Calculated properties

| formula | symmetry | case | method | remark | result | measured |
|---|---|---|---|---|---|---|
| AlBP2 | Pmn21 | +0.8% uniaxial strain along [001] | evGW0@r²SCAN | - | theoretical minimum vertical band gap 1.562 eV | - |
| Li4Se3S | P3m1 | - | DFT-HSE06 | - | cell parameter a 4.134 Å; c-axis length 10.04 Å; density ρ 3.315 g/cm3; mean distance to the closest neighbouring atom 2.514 Å; shortest Li–X distance (X in the first shell) 2.586 Å; longest center-to-vertex distance in the Li coordination polyhedron 2.737 Å | - |
| WRb3O3F3 | R3 | - | DFT-PBEsol | - | one-third of the trace of the high-frequency dielectric tensor 2.538; directionally averaged long-wavelength refractive index 1.593; birefringence (n_e − n_o) -0.065 | - |
| Ca4Pt | Pm-3m | - | DFT-HSE06 | without LO-TO splitting | top zone-centre optical mode 208 cm-1 | - |
| Al2GaNiRh2Ti3 | Amm2 | - | mBEEF | - | near-Fermi-level density of states (DOS, window half-width ≈ 0.2 eV) 0.330 states/eV per atom | - |
| CaMo2O4 | I41/amd | - | DFT-HSE06 | - | magnetic moment 0.00 μB per atom | - |
| Pt2LaGe2 | I4/mmm | on the lattice of LaFe2Ge2 | HSE12 | without LO-TO splitting | top zone-centre optical mode 311 cm-1 | - |
| NiCu2Y6Mg3 | Cmmm | +0.5% biaxial strain in the (010) plane | vdW-DF3-opt2 | - | theoretical E_gap 0.00 eV | - |
| ordered In0.5Ga0.5As | Cm | -0.75% biaxial strain in the (001) plane | HISS | - | theoretical minimum vertical band gap 1.139 eV; strain-induced change in total energy 1.157 meV per atom; avg. in-plane stress (+ = tension) -0.998 GPa | In0.5Ga0.5As (alloy, F-43m): band gap 0.72 eV (polycrystal, 300 K, direct, n = 5e16 to 2.5e18 cm-3, photoconductivity) |
| Zr2S2SeTe | P3m1 | - | TM | doubtful: it includes the strain energy of another functional's geometry | heat of formation -1.41 eV/atom | - |
| ordered Al0.8Ga0.2N | R-3m | - | DFT-r2SCAN | doubtful | κ_l,avg (300 K) 22.69 W/m-K; lattice thermal conductivity in the c direction at 300 K 15.00 W/m-K; isotropic average of the lattice thermal conductivity tensor at 300 K in the absence of isotopic disorder 22.80 W/m-K | - |
| Ca2ZnNi2 | Immm | on the lattice of Ca2MgNi2 | DFT-HSE06 | - | theoretical E_gap 0.00 eV | - |
| InN | F-43m | +1.6% biaxial strain in the (001) plane | PET-OMat-S+D3(BJ) (machine-learned potential) | - | lowest optical-branch frequency at the BZ center (negative for an imaginary mode) 431.7 cm-1 | - |
| PtCr5 | Cmmm | - | DFT-r2SCAN | doubtful | longitudinal acoustic velocity (polycrystalline average) 5.202 km s⁻¹; v_t (polycrystal) 3.106 km s⁻¹; elastic Debye temperature θ_D 426.1 K | - |
| AgBaSeF | P4/nmm | +3% uniaxial strain along [100], other dimensions held | DFT-r2SCAN | - | strain-induced change in total energy 5.886 meV per atom; axial stress under uniaxial loading (tensile positive) 2.721 GPa | - |
| Zr2Se | Cmcm | - | DFT-HSE06 | - | atomic volume 21.6 Å3/atom | Zr2Se (Pnnm): volume 19.91 Å³/atom (diffraction) |